At the TPSS level, W3Ni (No. 221) shows a mean atomic volume of 14.7 Å^3/atom.
At the r2SCAN level, TaN (No. 186) shows a density of electronic states g(E) within roughly 0.2 eV on either side of the Fermi level of 0.167 states/eV per atom, a ⟨v_F⟩ of 2.836 10⁵ m/s, a Drude plasma energy ħω_p averaged over directions of 1.847 eV, an ab-plane unscreened plasma frequency of 1.935 eV, a free-carrier plasma energy in the c direction of 1.655 eV and an orientationally averaged ρλ figure of merit of 46.97 10⁻¹⁶ Ω m².
According to HSE06, ceria (CeO2) (No. 225) (+2.25% biaxial strain in the (001) plane) has a calculated min. direct gap of 3.427 eV. Experiment gives unstrained CeO2 (cubic fluorite, Fm-3m) a smallest direct gap of 3.27 eV (powder, UV-vis absorption).
According to PBEsol, Hf3MoAl2N2 (No. 156) has a crystal density of 10.03 g/cm3, an average distance from each atom to its closest neighbor of 2.344 angstrom, an a of 3.135 angstrom, a length of lattice vector c of 13.88 angstrom and a ⟨d⟩ from the Hf site to its 3 NNs of 2.209 angstrom.